Simulation summary

According to PET-OMat-S (machine-learned potential), Ti2V2C3 in C2/m, no. 12 has a lowest q = 0 optical phonon frequency ν_opt (minus sign if imaginary) of 259.2 cm-1.
According to HSE06 hybrid DFT, Cd3Pb2Sn3S8 in Pmm2 has a calculated band-gap energy of 0.00 eV.
At the PET-MAD-S 1.6 (machine-learned potential) level, LaAl3S6 in R3, no. 146 (remark: doubtful: the cell and its end members may not have kept one structure) shows an excess enthalpy over a mechanical mixture of R-3c La2S3 and R-3c Al2S3 of 78.85 meV atom⁻¹.
According to HSE06 hybrid DFT, InAl2As3 in Cc has a calculated Eg^dir of 1.960 eV.
According to HISS, the (100) surface plane of IrCo4Al5 in Cmmm, no. 65 (8.1 Å thick film) has a calculated band-gap energy of 0.00 eV.
According to HSE06 hybrid DFT, the (100) surface plane of Ag2HgGeSe4 in I-42m, no. 121 (8.8 Å thick film) (remark: doubtful: it includes the strain energy of another functional's geometry) has a surface energy per unit area of 0.42 J/m².
At the HSE06 hybrid DFT level, the (11-20) surface plane of Sc2BiSe in R3m, no. 160 (7.8 Å thick film) shows a CBM depth below vacuum of 3.68 eV.
At the r2SCAN+D3(BJ)-ATM level, a substitutional Mo impurity at the Al site in D0c Pt3Al (1/8 substitution) shows a density of states within about 0.4 eV of the Fermi energy of 0.495 states/eV per atom.
According to HSE06 hybrid DFT, a substitutional In impurity at the Al site in YCuAl in P31m, no. 157 (1/9 substitution) has a density of states within about 0.4 eV of the Fermi energy of 0.463 states/eV per atom.
At the HSE06 hybrid DFT level, BaRh2Zn2 in I4/mmm, no. 139 shows a density of states within about 0.4 eV of the Fermi energy of 0.284 states/eV per atom.
According to GGA-PBEsol, CsMgAgS2 in Cmme, no. 67 has an electron effective mass of 0.41 mₑ.
According to HSE06 hybrid DFT, a neutral missing Au atom in ordered Ba0.5Ca0.5AuAs in P-3m1, no. 164 (calculated in a cell of 24 atoms) has a calculated E_LUMO − E_HOMO of 0.000 eV.
According to r2SCAN meta-GGA, a substitutional Ru impurity at the Ga site in 3R-AgGaO2 (1/7 substitution) has a total spin moment per cell of 1 μ_B.
At the GGA-PBEsol level, a neutral B interstitial in Ba3Au2In7 in C2/m (36-atom cell, from the pure elements) shows an energy of formation of 2.24 eV.
According to r2SCAN meta-GGA, a substitutional Y impurity at the Ca site in CaB2C2 in I4/mcm, no. 140 (1/8 substitution) has a ΔE_sub of -0.69 eV.
According to GGA-PBEsol, Na4AgCl5 in R-3m, no. 166 has a lowest q = 0 optical phonon frequency ν_opt (minus sign if imaginary) of 47.21 cm-1, a direction-averaged optical dielectric constant of 2.942, a directionally averaged long-wavelength refractive index of 1.715 and an optical birefringence (extraordinary minus ordinary) of -0.049.
At the HSE06 hybrid DFT level, a substitutional Ti impurity at the Ni site in trirutile-type NiTa2O6 (1/4 substitution) (remark: doubtful: it includes the strain energy of another functional's geometry) shows a ΔE_sub of -2.21 eV.
At the rSCAN level, Mg2RhIn in Cmcm (remark: doubtful: it includes the strain energy of another functional's geometry) shows a formation enthalpy of -0.39 eV atom⁻¹.
According to r2SCAN meta-GGA, the (10-10) surface plane of Sc4RhAu2Ag in R-3m, no. 166 (4.1 Å thick film) has a mean nearest-neighbour distance of 2.668 Å, a distance between the top and bottom atomic planes of the slab of 3.163 Å and a minimum distance between any two atoms of 2.414 Å.
At the r2SCAN meta-GGA level, the (100) surface plane of ordered InAs0.5Sb0.5 in P4/nmm, no. 129 (8.5 Å thick film) (remark: doubtful: it includes the strain energy of another functional's geometry) shows a surface energy per unit area of 0.35 J/m².
At the HSE06 hybrid DFT level, an isolated sheet of WO2Cl2 in Cc, no. 9 (3 monolayers) shows a calculated band-gap energy of 3.26 eV. In the lab, bulk WO2Cl2 (Cc) shows a band gap of 2.8 eV (UV-vis diffuse reflectance).
According to GGA-PBEsol, the (100) surface of HfPdCuSi2 in I-4m2 (7.5 Å film) has a surface energy per unit area of 2.07 J/m².
At the optB88-vdW level, a substitutional Au impurity at the Pd site (site 2 of 5) in CaPd12Sn3 in P4/mmm, no. 123 (x_Au = 8.33%) shows a density of states within about 0.4 eV of the Fermi energy of 0.335 states/eV per atom.
At the HSE06 hybrid DFT level, a substitutional Co impurity at the Pt site in Ca3Pt2Ga4 in C2/m, no. 12 (1/6 substitution) shows a density of states within about 0.4 eV of the Fermi energy of 0.415 states/eV per atom.
According to r2SCAN meta-GGA, ordered Sn1.25Ge0.25Si1.5N4 in P1, no. 1 has a mean atomic volume of 13.0 Å³ per atom.
According to GGA-PBEsol, a substitutional Cr impurity at the W site in β-WP2 (1/12 substitution) has a ΔE_sub of 0.10 eV.
At the optB88-vdW level, the (110) surface plane of CaLaS2 in P4/mmm, no. 123 (14.3 Å thick film) shows a workfunction of 2.35 eV.
According to HSE06 hybrid DFT, the (110) surface of CdSiN2 in I-42d (6.7 Å film) has a CBM depth below vacuum of 3.60 eV.
According to PBEsol+SOC, a substitutional Fe impurity at the Al site (next to 3 C) in Al6C3N2 in R-3m, no. 166 (1/24 substitution) (remark: doubtful: the moment doesn't fit the electron count, so bands are partly filled on this k-mesh) has a calculated E_LUMO − E_HOMO of 0.000 eV.
According to HISS, Ti3Nb2CN4 in I4mm, no. 107 has a density of states within about 0.4 eV of the Fermi energy of 0.297 states/eV per atom.
At the AM05 level, Sn4SiGe3 in Pm shows a calculated E_LUMO − E_HOMO of 0.000 eV.
At the r2SCAN+D3(BJ)-ATM level, the (100) surface plane of VSnO4 in I41md, no. 109 (9.8 Å thick film) shows a density of states within about 0.2 eV of the Fermi energy of 0.171 states/eV per atom, a spin polarisation near the Fermi level of 100 % and a max. atomic spin moment ms of 1.396 μ_B.